## AgAuF8 [P-1]
DFT-PBE results
D_calc: 4.70 g/cm^3
energy relative to competing phases: 16 meV per atom
cohesive energy Ec: 2.38 eV atom⁻¹

## Ca2PaSi6 [P-3m1]
linear response in PBEsol results
electron-phonon mass enhancement parameter λ: 0.33

## K2NaAlH6 [Fm-3m]
r²SCANh results
computed Eg (direct): 4.10 eV
D_calc: 1.72 g/cm^3
energy relative to competing phases: -31 meV per atom

## FeRe2O8 [R-3]
r²SCAN+U results
D_calc: 3.01 g/cm^3
energy relative to competing phases: 31 meV per atom

## K2NpO4 [I4/mmm]
DFT-r2SCAN results
net magnetic moment μ: 0.00 Bohr magnetons per atom

## orthorhombic antiperovskite Ca3SiO [Pnma]
DFT-r2SCAN results
D_calc: 2.63 g/cm^3
cohesive energy Ec: 4.39 eV atom⁻¹

## Li7GaSi [P3m1]
DFT-r2SCAN results
D_calc: 1.75 g/cm^3
energy relative to competing phases: 28 meV per atom
cohesive energy Ec: 2.28 eV atom⁻¹
Fermi-level density of states: 0.30 per eV per atom

## SrBe3O4 [P-62c]
DFT-r2SCAN results
D_calc: 3.65 g/cm^3
energy relative to competing phases: -10 meV per atom
cohesive energy Ec: 6.06 eV atom⁻¹

## USbAs [P4/nmm]
DFT-r2SCAN results
D_calc: 9.66 g/cm^3
energy relative to competing phases: 23 meV per atom
cohesive energy Ec: 4.40 eV atom⁻¹
Fermi-level density of states: 0.27 per eV per atom
experiment: density 9.9 g/cm³ (Cu2Sb type, X-ray density, X-ray diffraction)

## Ba2ScO3F [I4mm]
DFT-r2SCAN results
ΔHf: -3.54 eV atom⁻¹

## sodalite-type AlPO4 [P-43n]
DFT-r2SCAN results
D_calc: 1.74 g/cm^3
energy relative to competing phases: 17 meV per atom
cohesive energy Ec: 5.90 eV atom⁻¹
experiment: AlPO4 (berlinite (trigonal), P3121): density 2.63 g/cm³ (from lattice parameters)

## LiO3 [Fdd2]
DFT-r2SCAN results
ΔHf: -0.65 eV atom⁻¹

## ZrP2 [Pa-3]
DFT-PBE results
D_calc: 4.00 g/cm^3
energy relative to competing phases: 491 meV per atom
cohesive energy Ec: 4.91 eV atom⁻¹
experiment: ZrP2 (Pnma): density 5.098 g/cm³ (X-ray)

## Sr12Ni2Sn5 [P-6]
DFT-r2SCAN results
mean atomic volume: 35.8 A^3/atom

## AgCO2 [P2_1/c]
r²SCAN+rVV10 results
mean atomic volume: 11.6 A^3/atom
experiment: volume 12.44 Å³/atom (300 K, diffraction)

## FeInIrO6 [P3]
r²SCAN+U results
remark: the magnetic order is undecided
net magnetic moment μ: 0.00 Bohr magnetons per atom

## PuB2C2 [P4/mbm]
DFT-r2SCAN results
D_calc: 9.03 g/cm^3
energy relative to competing phases: -28 meV per atom
cohesive energy Ec: 6.61 eV atom⁻¹
Fermi-level density of states: 0.80 per eV per atom

## AlSbO2F4 [P2_1/c]
DFT-r2SCAN results
mean atomic volume: 11.7 A^3/atom

## K2Na2O(O2) [Immm]
r²SCAN+rVV10 results
computed Eg (direct): 1.90 eV

## LuYMgCd [F-43m]
DFT-r2SCAN results
computed band-gap energy: 0.00 eV

## (ClO2)IrF6 [Pmmn]
r²SCAN+rVV10 results
D_calc: 4.31 g/cm^3
energy relative to competing phases: 45 meV per atom
cohesive energy Ec: 3.14 eV atom⁻¹

## SrLaMn2O6 [R32]
DFT-r2SCAN results
ΔHf: -2.84 eV atom⁻¹

## CePtIn [P-62m]
DFT-PBE results
ΔHf: -0.92 eV atom⁻¹

## Sr2ZrGeO6 [P4/mbm]
DFT-HSE06 results
computed Eg (direct): 3.99 eV

## HgHfCl6 [R-3]
DFT-HSE06 results
computed Eg (direct): 3.42 eV

## Ra2AcBiO6 [P2_1]
DFT-r2SCAN results
mean atomic volume: 18.6 A^3/atom

## Cs2Na2IrO4 [C2/m]
DFT-r2SCAN results
mean atomic volume: 18.3 A^3/atom

## VOBr [I4/m]
DFT-PBE results
mean atomic volume: 17.5 A^3/atom
experiment: VOBr (Pmmn): volume 17.92 Å³/atom (diffraction)

## CaSmCrO4 [Cmc21]
r²SCAN+U results
mean atomic volume: 12.3 A^3/atom

## Co4ZnAl3 [Im-3m], compare: mixture
PBE against the same mixture results
PBE energy relative to the mixture of competing phases: 13 meV per atom

## PdGeTeO6 [P312], start: r²SCAN
spin-polarised G₀W₀@r²SCAN results
energy of the lowest unoccupied d state above the CBM (G0W0 from r2SCAN): 0.00 eV

## Sc5Pd2Pt8Al5 [I4/m]
DFT-PBE results
D_calc: 10.85 g/cm^3
cohesive energy Ec: 5.56 eV atom⁻¹
Fermi-level density of states: 0.47 per eV per atom